First-principles data

Task: estimate the r2SCAN result for triclinic Mo12O49Rb8Zn8 [P1, no. 1].
Answer: formation enthalpy -2.06 eV per atom

Q: What does r2SCAN give for monoclinic Al5As9Ga3Ge6Si(010) surface [Cm, no. 8] (remark: on (010), N next to Al, H to Ge)?
A: The energy barrier for NH3 dissociation from the molecularly adsorbed state (r²SCAN) is 0.89 eV, the r2SCAN saddle-point energy for NH3 dissociation is -0.74 eV and the r2SCAN final-state (FS) energy of NH3 split into neighbouring adsorbates is -1.36 eV.

Task: estimate the r2SCAN result for rhombohedral AsCTh2 [R-3m, no. 166].
Answer: calculated density 9.90 g/cm^3, E_compound − E_competing phases 6 meV/atom, E_coh per atom 6.60 eV per atom and total density of states (TDOS) at E_F 0.45 per eV per atom

Task: estimate the r2SCAN result for monoclinic O13Tl8W3 [P2, no. 3].
Answer: calculated density 8.47 g/cm^3 and E_coh per atom 4.84 eV per atom

Q: What does HSE06 give for orthorhombic B3CuO5 [P2_12_12_1, no. 19]?
A: The calculated VBM–CBM gap is 4.01 eV.

Q: What does r2SCAN give for monoclinic AsPd5 [C2/m, no. 12]?
A: The formation enthalpy is -0.27 eV per atom.

Q: What does r2SCAN give for cubic Zn3Zr(221) surface [Pm-3m, no. 221]?
A: The surface energy per unit area is 1.56 J/m².

Task: estimate the r2SCAN result for orthorhombic Ag9Au17Ca [Imm2, no. 44].
Answer: formation enthalpy -0.11 eV per atom

Q: What does r2SCAN give for Cu2ZnSiTeSe3 [Cm]?
A: The volume is 22.4 Å3/atom.

Task: estimate the r2SCAN result for tetragonal CoGa5Sc [P4/mmm, no. 123].
Answer: mean formation energy of a set of vacancies 0.83 eV

Q: What does r2SCAN+rVV10 give for Yb3SiO [Pnma]?
A: The volume is 19.7 Å3/atom.
As measured, Yb3SiO (Pnma) has a volume of 21.21 Å³/atom (diffraction).

Task: estimate the r2SCAN result for tetragonal CuGeMg(111) surface [P4/nmm, no. 129].
Answer: surface energy per unit area 0.99 J/m²

Q: What does r2SCAN+rVV10 give for CsKO [P213]?
A: The modulus of rigidity (G) is 7 GPa and the Young's modulus of elasticity is 18 GPa.

Q: What does r2SCAN give for tetragonal AgRhScZr [P4/nmm, no. 129]?
A: The calculated density is 7.70 g/cm^3, the E_compound − E_competing phases is 105 meV/atom, the E_coh per atom is 4.99 eV per atom and the total density of states (TDOS) at E_F is 0.75 per eV per atom.

Task: estimate the r2SCAN result for orthorhombic CMo3P [Cmcm, no. 63].
Answer: total magnetic moment per atom 0.00 Bohr magnetons per atom

Q: What does r2SCAN give for ReN [Pm-3m]?
A: The total magnetic moment per atom is 0.00 Bohr magnetons per atom.